Simulation summary

Calculations on CaBaB4O8 (space group C2) with r2SCAN yield a magnetization M of 0.0 μB/atom.
Calculations on RuCoSe4 (space group P21/c) with r2SCAN yield a magnetization M of 0.2 μB/atom.
With r2SCAN, we obtain for CeNb3O9 (space group Cmmm) (remark: the magnetic order is undecided) a magnetization M of 0.0 μB/atom.
Calculations on Mg2K3F7 (space group I4/mmm) with PBE0 yield a magnetization M of 0.0 μB/atom.
Calculations on CsCl-type ZnLa (space group Pm-3m) with PBE yield a magnetization M of 0.0 μB/atom.
As measured, Co3HoB2 (P6/mmm) has a saturation moment per atom of 1.627 μB (magnetization at 4.2 K up to 7 T). Calculations on Co3HoB2 (space group P6/mmm) with r2SCAN (remark: 4f moments left out) yield a magnetization M of 0.0 μB/atom.
With r2SCAN+U, we obtain for ULuCl8 (space group I-4) (remark: the magnetic order is undecided) a magnetization M of 0.1 μB/atom.
With r2SCAN, we obtain for Ag3SbS4 (space group I-42m) a magnetization M of 0.0 μB/atom.